{"formula": "ZnIn2O4", "sg": "Pnma", "case": "+1.2% uniaxial strain along [100]", "xc": "DFT-PBEsol", "volume [Å³/atom]": 12.9}
{"formula": "NbHf2IrO8", "sg": "Cmm2, #35", "xc": "PET-OMat-S (machine-learned potential)", "volume [Å³/atom]": 12.2}
{"formula": "Ti2NaCAs", "sg": "P4mm, #99", "case": "-3.6% strain applied along the [100] axis", "xc": "RPBE", "volume [Å³/atom]": 20.3}
{"formula": "Mo3WS8", "sg": "Pmm2, #25", "xc": "PBE+D3(BJ)", "volume [Å³/atom]": 17.3}
{"formula": "ZnC2Se2", "sg": "Pc, #7", "case": "(010) biaxial strain, ε = +2.4%", "xc": "PET-MAD-S 1.6 (machine-learned potential)", "volume [Å³/atom]": 16.3}
{"formula": "MgNaAs", "sg": "P4/nmm, #129", "case": "(001) biaxial strain, ε = -2.25%", "xc": "PET-OMAD-S (machine-learned potential)", "volume [Å³/atom]": 22.1, "measured": "unstrained MgNaAs (P4/nmm): volume 23.18 Å³/atom (diffraction)"}
{"formula": "Ga2AlN3", "sg": "P-3m1", "case": "at 8 GPa", "xc": "PET-OMat-S (machine-learned potential)", "volume [Å³/atom]": 9.0}
{"formula": "Ga2PAs", "sg": "P3m1, #156", "xc": "GFN1-xTB (tight binding)", "volume [Å³/atom]": 23.2}
{"formula": "Pt5Ba", "sg": "P6/mmm, #191", "case": "(11-20) biaxial strain, ε = +0.5%", "xc": "DFT-PBEsol", "volume [Å³/atom]": 19.1}
{"formula": "GeSi2O6", "sg": "C2", "xc": "SevenNet-0 (machine-learned potential)", "volume [Å³/atom]": 13.7}
{"formula": "SnSi7Ge8", "sg": "P-4m2, #115", "xc": "GFN1-xTB (tight binding)", "volume [Å³/atom]": 23.7}
{"formula": "Ni3Pd2PtCo2", "sg": "Pmm2, #25", "xc": "PET-OMat-S (machine-learned potential)", "volume [Å³/atom]": 12.7}
{"formula": "CuHP2O6", "sg": "R32, #155", "xc": "DFT-PBEsol", "volume [Å³/atom]": 7.3}
{"formula": "tantalum pentoxide (Ta2O5)", "sg": "Cmmm, #65", "xc": "DFT-PBE", "volume [Å³/atom]": 14.1, "measured": "Ta2O5 (Pmmm): volume 12.73 Å³/atom (diffraction)"}
{"formula": "tungsten trioxide (WO3)", "sg": "Pm-3m, #221", "case": "+1% strain applied along the [001] axis", "xc": "MACE-MPA-0 (machine-learned potential)", "volume [Å³/atom]": 14.5, "measured": "unstrained WO3 (P21/c): volume 13.24 Å³/atom (diffraction)"}
{"formula": "thortveitite-type yttrium disilicate", "xc": "r2SCAN+D3(BJ)", "volume [Å³/atom]": 12.9, "measured": "volume 12.91 Å³/atom (100 K, diffraction)"}